First-principles data

Crystal; Symmetry; expt.; Functional; Mean atomic volume [Å³/atom]
AgIF6; Fm-3m; -; HSE06; 22
Br1 Cu1 Se1 Te1; P212121; -; r2SCAN+rVV10; 28
Li3 O5 V2; Fddd; -; r2SCAN+U; 9
Gd1 Ir4 Zr1; F-43m; -; r2SCAN; 17
Br1 I1 Sc1; I4/m; -; r2SCAN+rVV10; 31
H6 Li2 O6 Pt1; P-3; -; r2SCAN+rVV10; 7
Ru1 Se1 Te1; Pca21; -; r2SCAN; 20
Li1 Rh2 Zn1; Fm-3m; -; r2SCAN; 13
Ni(NH3)2I2; Imm2; -; HSE06+D3; 16
Al1 Cr1 O3; R-3; -; PBE; 9
Be3 Mn1 Nb1 Ni1; R3m; -; r2SCAN; 11
Cs2 Rh1 S2; Ibam; -; r2SCAN+rVV10; 31
Fe5 O11 Pb4; I-4; -; r2SCAN+U; 15
Al1 O3 Y1; Imma; Al1 O3 Y1 (P63/mmc): volume = 12.34 Å³/atom (diffraction); r2SCAN; 10
Ba1 Ca1 O6 Zr2; Pmc21; -; r2SCAN; 14
Ba1 Li2 Mg2 Si2; R-3m; volume = 22.52 Å³/atom (293 K, diffraction); PBE; 23
Er2 O7 Si2; C2/m; Er2 O7 Si2 (P21/c): volume = 12.69 Å³/atom (diffraction); r2SCAN; 13
Be2 C2 Mo1; P-3m1; -; PBE; 8
Al4 Pt1 Rh3; I4/mmm; -; r2SCAN; 14
F6 Rb2 Sc1 Tl1; F-43m; -; HSE06; 20
Ag1 F4 Ni1; P21/c; -; r2SCAN+U; 13
S1 Tl1; Immm; S1 Tl1 (I4/mcm): volume = 25.76 Å³/atom (diffraction); r2SCAN+rVV10; 30
Ga2 In1 Rb1; Imm2; -; r2SCAN; 28
As3 Np1 Rh4; P4/mmm; -; PBE; 17